Computed values

Fr2ZnTe2 (C2/c) by HISS => theoretical widest gap near the Fermi level 2.768 eV, theoretical gap between filled and empty levels 2.768 eV
MgMoN2 (P63/mmc), Cd substituting for Mg, 1 in 8 by GGA-PBEsol => theoretical widest gap near the Fermi level 0.693 eV, theoretical gap between filled and empty levels 0.693 eV
zinc-blende AlP, Te_Al defect, x_Te = 6.25% by mTASK (remark: doubtful: the moment doesn't fit the electron count, so bands are partly filled on this k-mesh) => theoretical widest gap near the Fermi level 0.980 eV, theoretical gap between filled and empty levels 0.000 eV [lab value: undoped AlP (zincblende, F-43m): band gap 2.43 eV (300 K, indirect)]
ZnCN2 (I-42d), Ga_Zn defect, substituted fraction x = 1/12 by DSH => theoretical widest gap near the Fermi level 2.989 eV, theoretical gap between filled and empty levels 2.491 eV, net spin moment of the cell 1 μB, largest spin moment on one atom 0.209 μB [lab value: undoped ZnCN2 (I-42d): band gap 4.32 eV (indirect gap)]
ilmenite-type ZnGeO3 (R-3), Co_Zn defect, x_Co = 25% by TASK (remark: doubtful) => theoretical widest gap near the Fermi level 1.526 eV
chalcopyrite CdSnP2 (I-42d) by HSE => theoretical widest gap near the Fermi level 1.170 eV, theoretical gap between filled and empty levels 1.170 eV [lab value: band gap 1.17 eV]
Sn2BiSb3Te8 (Cm), Sn_Te[0] defect (site 7 of 8), 42-site supercell by DD-RSH-CAM => theoretical widest gap near the Fermi level 0.315 eV
CdHg7S3Te5 (P1), V_S[0] defect (site 2 of 3), 32-site supercell by r²SCAN => theoretical widest gap near the Fermi level 0.603 eV, theoretical gap between filled and empty levels 0.603 eV
In2CrTeO8 (Cmmm), N substituting for O (next to 1 Cr), 1 in 16 by r²SCANh => theoretical widest gap near the Fermi level 1.651 eV, theoretical gap between filled and empty levels 1.651 eV, net spin moment of the cell 3 μB, largest spin moment on one atom 1.869 μB
K2TeSe3 (P21/c), Sb_Se defect (site 3 of 3), substituted fraction x = 1/12 by HSE => theoretical widest gap near the Fermi level 1.444 eV, net spin moment of the cell 1 μB, largest spin moment on one atom 0.182 μB
SrSnO3 (Imma) by PBE0 => theoretical widest gap near the Fermi level 4.250 eV, theoretical gap between filled and empty levels 4.250 eV [lab value: SrSnO3 (Pnma): band gap 4.1 eV]
ZnGa2S4 (P-42m), Au_Zn defect, substituted fraction x = 1/4 by WC (remark: doubtful: the moment doesn't fit the electron count, so bands are partly filled on this k-mesh) => theoretical widest gap near the Fermi level 1.507 eV, theoretical gap between filled and empty levels 0.000 eV